{"compound": "ScAu2", "space_group": "I4/mmm", "method": "the RPA on the volume (on r²SCAN's orbitals)", "volume by the RPA [Å³ per atom]": 18.06}
{"compound": "LiYPtSn", "space_group": "F4̄3m", "method": "the RPA on the volume (on r²SCAN's orbitals)", "volume by the RPA [Å³ per atom]": 18.46}
{"compound": "HfGeTe", "space_group": "P4/nmm", "method": "the RPA on the volume (on r²SCAN's orbitals)", "volume by the RPA [Å³ per atom]": 20.99, "measured": "volume 21.22 Å³/atom (diffraction)"}
{"compound": "La₂CuGa", "space_group": "Pmmn", "method": "the RPA on the volume (on r²SCAN's orbitals)", "volume by the RPA [Å³ per atom]": 25.09}
{"compound": "RbAuPb₂", "space_group": "Cmcm", "method": "the RPA on the volume (on r²SCAN's orbitals)", "volume by the RPA [Å³ per atom]": 31.08}